Computed values

Task: estimate the DFT (PBE) result for Ru2P (Fm-3m).
Answer: wavenumber of the lowest-lying optical phonon at the Brillouin zone centre (negative if imaginary) 197.4 cm^-1

Experiment gives Ba0.5Sr0.5TiO3 (alloy, Pm-3m) an optical gap of 3.96 eV (film).
Q: What does GLLB-SC give for BaSrTi2O6 (P4/mmm) (+1.5% uniaxial deformation along [001], cell otherwise fixed)?
A: The calculated band-gap energy is 3.68 eV.

Experimentally, unstrained SrNbO3 (Pnma) has a volume of 13.07 Å³/atom (diffraction).
Task: estimate the DFT (PBE) result for cubic perovskite SrNbO3 (under biaxial strain of -1.2% in the (001) plane).
Answer: atomic volume 13.2 Å³/atom

Task: estimate the SevenNet-l3i5 (machine-learned potential) result for LaAl2B (P6222).
Answer: Voigt–Reuss–Hill shear modulus 17.58 GPa, Young's modulus E in the Hill approximation 48.70 GPa, elastic stiffness constant C11 133.8 GPa, elastic stiffness constant C12 71.98 GPa, elastic stiffness constant C13 52.62 GPa and elastic stiffness constant C33 68.96 GPa

Task: estimate the WC result for BaCaHf2O6 (Fm-3m).
Answer: atomic volume 14.0 Å³/atom

Q: What does TPSS give for TaSSe (P63mc) (on the lattice of ReSSe)?
A: The average DOS within approximately ±0.2 eV of the Fermi level is 1.072 states/eV per atom.

Task: estimate the DFT (PBEsol) result for BeZn3O4 (I-42m).
Answer: atomic volume 10.3 Å³/atom

Q: What does PET-OMat-S+D3(BJ) (machine-learned potential) give for vacancy-ordered double perovskite Rb2SnBr6 (under biaxial strain of -0.5% in the (110) plane)?
A: The atomic volume is 33.9 Å³/atom.

Q: What does PET-OMat-S (machine-learned potential) give for half-Heusler LiMgP (F-43m) (-0.5% uniaxial strain along [110])?
A: The energy difference ΔE with respect to the unstrained lattice is 0.146 meV/atom and the uniaxial stress σ (positive in tension) is -0.519 GPa.

Task: estimate the DFT (PBE) result for Cd8S4Se3Te (Pm).
Answer: minimum first-shell distance around Cd 2.552 angstrom and first-shell Cd bond distance (max.) 2.831 angstrom

In experiments on MoSSe (P3m1), a = 3.25 Å (film, 1 layer, 13 K, STM height profile).
Task: estimate the PBE+D3(BJ) result for MoSSe (P3m1).
Answer: a 3.211 angstrom, lattice parameter c 24.79 angstrom, D_calc 6.210 g/cm^3 and mean nearest-neighbour distance 2.454 angstrom

Q: What does DFT (PBE) give for Lu6ZnInC2 (P4/mmm) (under +2.25% shear between [001] and [110])?
A: The average DOS within approximately ±0.2 eV of the Fermi level is 0.691 states/eV per atom.